DFT results

BeSrAsH (No. 129), neutral missing Sr atom, 32-atom simulation cell by DFT (LDA) => theoretical widest DOS gap near the Fermi level EF 1.100 eV, theoretical ε(lowest unoccupied) − ε(highest occupied) 0.000 eV
SnZn2GeN4 (No. 82), Zn-site In (site 1 of 2), 1-in-8 replacement by DFT-HSE06 => theoretical widest DOS gap near the Fermi level EF 1.589 eV, theoretical ε(lowest unoccupied) − ε(highest occupied) 0.000 eV
CuH3NCl (I213), neutral N vacancy, 48-atom cell by DFT-HSE06 => theoretical widest DOS gap near the Fermi level EF 2.347 eV, theoretical ε(lowest unoccupied) − ε(highest occupied) 0.578 eV, cell spin magnetic moment 1 μB, maximum atom-resolved spin moment 0.171 μB
ZnAuCsTe2 (No. 12), Zn-site Cu, 1-in-6 replacement by DFT-HSE06 => theoretical widest DOS gap near the Fermi level EF 1.640 eV, theoretical ε(lowest unoccupied) − ε(highest occupied) 0.182 eV, cell spin magnetic moment 1 μB, maximum atom-resolved spin moment 0.210 μB
Zr2Hf3SSe9 (No. 156), neutral Zr-on-Hf antisite (site 1 of 3), 45-atom simulation cell by HSE06+D3(BJ) => theoretical widest DOS gap near the Fermi level EF 1.026 eV, theoretical ε(lowest unoccupied) − ε(highest occupied) 1.026 eV
Ga6InP7 (No. 1) by DD-r2SCANH => theoretical widest DOS gap near the Fermi level EF 2.387 eV, theoretical ε(lowest unoccupied) − ε(highest occupied) 2.387 eV
Rb4FrH5 (No. 71), H-site Cl (site 1 of 3), 1-in-15 replacement by DFT-PBEsol => theoretical widest DOS gap near the Fermi level EF 2.630 eV, theoretical ε(lowest unoccupied) − ε(highest occupied) 2.630 eV
InGaSSe (C2/m) by HSE06+D3(BJ) (remark: doubtful: it relaxed to a cell whose proportions differ from the given one's by over 8%) => theoretical widest DOS gap near the Fermi level EF 1.873 eV, theoretical ε(lowest unoccupied) − ε(highest occupied) 1.873 eV
NbGdO4 (No. 15), Nb-site Ag, 1-in-4 replacement by DFT-HSE06 => theoretical widest DOS gap near the Fermi level EF 2.650 eV, theoretical ε(lowest unoccupied) − ε(highest occupied) 1.946 eV, cell spin magnetic moment 28 μB, maximum atom-resolved spin moment 6.842 μB; vs experiment: undoped NbGdO4 (monoclinic fergusonite, C2/c): band gap = 4.93 eV (powder, UV-vis diffuse reflectance)
HfGaCr3Se8 (No. 160), neutral H interstitial, 26-atom simulation cell by N12-SX (remark: doubtful: the moment doesn't fit the electron count, so bands are partly filled on this k-mesh) => theoretical widest DOS gap near the Fermi level EF 0.330 eV, theoretical ε(lowest unoccupied) − ε(highest occupied) 0.000 eV, cell spin magnetic moment 17.75 μB, maximum atom-resolved spin moment 2.831 μB
MgCd6ZnSe8 (P-42m) by DFT (LDA) => theoretical widest DOS gap near the Fermi level EF 0.754 eV, theoretical ε(lowest unoccupied) − ε(highest occupied) 0.754 eV
SnFeAg2Se4 (No. 31), Sn-site Pb, 1-in-4 replacement by LC-ωPBE => theoretical widest DOS gap near the Fermi level EF 5.543 eV, theoretical ε(lowest unoccupied) − ε(highest occupied) 5.543 eV, cell spin magnetic moment 0.000 μB, maximum atom-resolved spin moment 3.568 μB